Compound & Space group & Case & Theory & Remark & Result & experiment \\
\hline
C49 TiSi$_{2}$ & - & +3% [001] uniaxial strain & DFT-r2SCAN & - & density of states within about 0.2 eV of the Fermi energy 0.256 states/eV per atom; E(ε) − E(0) 10.99 meV per atom; axial stress under uniaxial loading (tensile positive) 8.121 GPa & - \\
Zr$_{2}$AgZn intermetallic & P4/mmm & - & DFT-HSE06 & - & density of states within about 0.2 eV of the Fermi energy 0.687 states/eV per atom; average Fermi velocity 4.130 10⁵ m/s & - \\
IrNiCu$_{2}$ intermetallic & P4mm & - & WC & - & density of states within about 0.2 eV of the Fermi energy 1.058 states/eV per atom; average Fermi velocity 2.757 10⁵ m/s & - \\
MnNbPt$_{2}$ intermetallic & P4/mmm & - & DFT (LDA) & - & density of states within about 0.2 eV of the Fermi energy 0.491 states/eV per atom; average Fermi velocity 4.039 10⁵ m/s; spin polarisation near the Fermi level -24.15 %; largest atomic spin magnetic moment 2.078 μ_B & - \\
TiCu2Al & Fm-3m & -1.6% biaxial strain in the (001) plane & DFT-PBEsol & - & density of states within about 0.2 eV of the Fermi energy 0.417 states/eV per atom; average Fermi velocity 4.944 10⁵ m/s; E(ε) − E(0) 2.193 meV per atom; average in-plane stress (σ$_{xx}$ + σ$_{yy}$)/2 (tensile > 0) -1.987 GPa & - \\
CoCu$_{2}$ intermetallic & P-62m & lattice fixed to that of CoAl$_{2}$ & DFT-r2SCAN & - & density of states within about 0.2 eV of the Fermi energy 1.005 states/eV per atom; spin polarisation near the Fermi level -71.11 %; largest atomic spin magnetic moment 1.976 μ_B & - \\
scandium copper manganese germanide (ScCuMnGe$_{2}$) & I-4m2 & lattice fixed to that of YCuMnGe$_{2}$ & DFT-HSE06 & - & density of states within about 0.2 eV of the Fermi energy 0.351 states/eV per atom; spin polarisation near the Fermi level -44.41 %; largest atomic spin magnetic moment 4.103 μ_B & - \\
tungsten nickel phosphide (WNiP) & P-62m & - & AM05 & doubtful: the average over energy may be far from the value at the Fermi level itself, and can even change the other way & density of states within about 0.2 eV of the Fermi energy 0.683 states/eV per atom & - \\
ytterbium indium antimonide (YbIn$_{2}$Sb$_{2}$) & P-3m1 & lattice fixed to that of YbCd$_{2}$Sb$_{2}$ & LDA (VWN) & - & density of states within about 0.2 eV of the Fermi energy 0.621 states/eV per atom & - \\
Ir$_{2}$Rh$_{2}$Cu intermetallic & Cm & P = 5 GPa & DFT (LDA) & - & density of states within about 0.2 eV of the Fermi energy 0.925 states/eV per atom & - \\
RuPt$_{3}$ intermetallic & P4/mmm & - & DFT (LDA) & - & density of states within about 0.2 eV of the Fermi energy 1.318 states/eV per atom & - \\
PtAgCu$_{2}$ intermetallic & I4/mmm & - & DFT (LDA) & - & density of states within about 0.2 eV of the Fermi energy 0.276 states/eV per atom; average Fermi velocity 8.716 10⁵ m/s & - \\
LaGa2Al4 & Cmmm & - & r2SCAN+SOC & - & density of states within about 0.2 eV of the Fermi energy 0.485 states/eV per atom & - \\
LaTiNiAs2 & I-4m2 & - & DFT (LDA) & - & density of states within about 0.2 eV of the Fermi energy 0.972 states/eV per atom & - \\
SrCu$_{3}$Zn$_{2}$ intermetallic & P6/mmm & - & DFT-PBEsol & - & density of states within about 0.2 eV of the Fermi energy 0.347 states/eV per atom; Hill shear modulus 35.02 GPa; Young's modulus (Voigt–Reuss–Hill average) 92.33 GPa; elastic stiffness coefficient c$_{11}$ 117.4 GPa; elastic stiffness coefficient c$_{12}$ 51.61 GPa; elastic stiffness coefficient c$_{13}$ 73.03 GPa & - \\
Zr2Co & I4/mcm & - & DFT (LDA) & - & density of states within about 0.2 eV of the Fermi energy 1.206 states/eV per atom & - \\
Mg2LaZn3 & P6/mmm & - & MS2 & - & density of states within about 0.2 eV of the Fermi energy 0.441 states/eV per atom & - \\
niobium titanium carbide (NbTi$_{3}$C$_{4}$) & Cmmm & - & DFT-r2SCAN & - & density of states within about 0.2 eV of the Fermi energy 0.230 states/eV per atom & - \\
B2 AlRu & - & (110)-plane biaxial strain: +0.75% & DFT-r2SCAN & - & density of states within about 0.2 eV of the Fermi energy 0.771 states/eV per atom; average Fermi velocity 5.736 10⁵ m/s; E(ε) − E(0) 1.985 meV per atom; average in-plane stress (σ$_{xx}$ + σ$_{yy}$)/2 (tensile > 0) 3.109 GPa & - \\
platinum bismuth telluride (PtBiTe) & Pmn2$_{1}$ & +2.4% strain along [001], no Poisson relaxation & MS2 & - & density of states within about 0.2 eV of the Fermi energy 0.540 states/eV per atom & - \\
ScPt$_{2}$Ag intermetallic & I4/mmm & - & vdW-DF3-opt1 & - & density of states within about 0.2 eV of the Fermi energy 0.350 states/eV per atom; average Fermi velocity 6.138 10⁵ m/s & - \\
ZrWO4 & Cmmm & - & WC & - & density of states within about 0.2 eV of the Fermi energy 0.766 states/eV per atom & - \\
hafnium sulfide (Hf$_{2}$S) & P6$_{3}$/mmc & +2.4% [11-20] uniaxial strain & HSE03 & - & density of states within about 0.2 eV of the Fermi energy 0.340 states/eV per atom; E(ε) − E(0) 6.195 meV per atom; axial stress under uniaxial loading (tensile positive) 3.997 GPa & - \\
1T-NbTe$_{2}$ & - & - & rVV10 & - & density of states within about 0.2 eV of the Fermi energy 0.690 states/eV per atom; average Fermi velocity 4.243 10⁵ m/s & - \\
RuCu$_{2}$Al$_{2}$ intermetallic & P3m1 & - & TASK & - & density of states within about 0.2 eV of the Fermi energy 0.408 states/eV per atom & - \\
fct PtFe & - & +1% [100] uniaxial strain & DFT-PBEsol & - & density of states within about 0.2 eV of the Fermi energy 0.650 states/eV per atom; average Fermi velocity 5.101 10⁵ m/s; spin polarisation near the Fermi level -36.19 %; largest atomic spin magnetic moment 2.903 μ_B; E(ε) − E(0) 1.617 meV per atom; axial stress under uniaxial loading (tensile positive) 3.407 GPa & PtFe (P4/mmm): ordered moment 2.8 μB (for Fe, by neutron diffraction, on a bulk sample) \\
MgNi$_{2}$Ga intermetallic & P4/mmm & - & DFT (LDA) & - & density of states within about 0.2 eV of the Fermi energy 0.549 states/eV per atom; average Fermi velocity 4.981 10⁵ m/s & - \\
Nb5VMo2 & C2 & -4.5% uniaxial strain along [100] & DFT-PBEsol & - & density of states within about 0.2 eV of the Fermi energy 0.957 states/eV per atom; E(ε) − E(0) 15.21 meV per atom; axial stress under uniaxial loading (tensile positive) -8.076 GPa & - \\
VNb$_{2}$ intermetallic & I4/mmm & lattice fixed to that of VW$_{2}$ & DFT-r2SCAN & - & density of states within about 0.2 eV of the Fermi energy 1.358 states/eV per atom; average Fermi velocity 4.522 10⁵ m/s; direction-averaged Drude plasma frequency 8.137 eV; in-plane Drude plasma frequency 8.422 eV; ⟨ρλ⟩ (orientational average) 4.148 10⁻¹⁶ Ω m²; basal-plane ρλ 3.816 10⁻¹⁶ Ω m² & - \\
ordered MnS$_{0.25}$Se$_{0.75}$ & Cm & lattice fixed to that of Zn$_{4}$SSe$_{3}$ & DFT-PBEsol & - & density of states within about 0.2 eV of the Fermi energy 0.697 states/eV per atom; spin polarisation near the Fermi level -25.33 %; largest atomic spin magnetic moment 4.010 μ_B & - \\
LaAu$_{2}$AgZn$_{2}$ intermetallic & P-3m1 & lattice fixed to that of SrAu$_{2}$AgZn$_{2}$ & mBEEF & - & density of states within about 0.2 eV of the Fermi energy 0.590 states/eV per atom & - \\
ordered BaIn$_{0.5}$Ga$_{1.5}$ & Cm & - & DFT-HSE06 & - & density of states within about 0.2 eV of the Fermi energy 0.125 states/eV per atom & - \\